First-principles data

| compound | symmetry | case | theory | remark | result | lab value |
|---|---|---|---|---|---|---|
| AsIn3Sb2 | No. 156 | - | SevenNet-0 (machine-learned potential) | - | volume 34.2 A^3/atom | - |
| Ge2Se3Sn | No. 12 | - | LDA | - | volume 22.5 A^3/atom | - |
| cubic Ag2O | Pn-3m | - | PBE | - | volume 18.6 A^3/atom | volume 17.50 Å³/atom (diffraction) |
| Nb2S5 | No. 59 | - | r²SCAN | - | theoretical direct band gap 1.109 eV | - |
| Pd2Si | No. 225 | +0.5% (001) biaxial strain | PBE | - | volume 15.6 A^3/atom | unstrained Pd2Si (P-62m): volume 13.94 Å³/atom (diffraction) |
| TaGe | I41md | - | PET-MAD-S 1.6 (machine-learned potential) | - | bulk modulus B 169 GPa | - |
| hcp Hf | No. 194 | - | PBE | - | lowest optical phonon frequency at Γ (imaginary shown as negative) 82.53 cm⁻¹ | - |
| WTiS3Te | P3m1 | - | PBE+D3(BJ) | - | magnetic moment 0.02 μB/atom | - |
| La3O6Y | No. 156 | - | PBE0@PBE | - | theoretical direct band gap 6.551 eV | - |
| Al5In2P7 | No. 160 | - | PBE | - | harmonic mean of the directional hole effective masses 0.362 m₀ | - |
| CrHfCN | P4/mmm | - | MACE-MPA-0 (machine-learned potential) | - | single-crystal elastic constant C44 123.1 GPa | - |
| O3RuSr | No. 12 | +1% (100) biaxial strain | PBE | - | volume 13.2 A^3/atom | unstrained O3RuSr (Pnma): volume 12.08 Å³/atom (diffraction) |
| WMoS4 | P-6m2 | -1% biaxial strain in the (0001) plane | GW (G0W0@LDA) | - | theoretical electronic band gap 1.30 eV | unstrained WMoS4 (alloy, P63/mmc): band gap 1.4 eV (photoluminescence at ambient conditions) |
| Mg2CdZnTe4 | R3m | - | MACE-MPA-0 (machine-learned potential) | - | bulk modulus B 37 GPa | - |
| orthorhombic BaSi2 | - | - | PBE+D3(BJ) | - | theoretical electronic band gap 0.84 eV | band gap 1.3 eV |
| CuMgP | No. 62 | +2% biaxial strain parallel to (100), zero out-of-plane strain | SevenNet-l3i5 (machine-learned potential) | - | lowest optical phonon frequency at Γ (imaginary shown as negative) 56.15 cm⁻¹ | - |
| Br2PPbSc | No. 187 | - | r2SCAN+rVV10 | - | theoretical direct band gap 1.328 eV | - |
| Ge3Si3N8 | Imm2 | - | r²SCAN | - | average ε∞ 5.487; n_avg (long-wavelength limit, mean over directions) 2.342 | - |
| YCu3S3 | R-3 | - | PBEsol | - | formation energy per atom -0.92 eV/atom | - |
| CdO | F-43m | -2% biaxial strain in the (110) plane | LDA | - | volume 15.6 A^3/atom | unstrained CdO (Fm-3m): volume 12.94 Å³/atom (diffraction) |
| MgMnO2 | No. 166 | - | PBEsol | not the ground state | lowest optical phonon frequency at Γ (imaginary shown as negative) 153.6 cm⁻¹ | - |
| Co2RuSi6 | No. 71 | - | r²SCAN | doubtful: it includes the strain energy of another functional's geometry | formation energy per atom -0.35 eV/atom | - |
| NiAs-type CrSb | - | +1% [11-20] uniaxial strain | WC | - | magnetic moment 1.40 μB/atom | - |
| CaI2 | - | free-standing 2D crystal | vdW-DF-cx | - | theoretical electronic band gap 3.84 eV | - |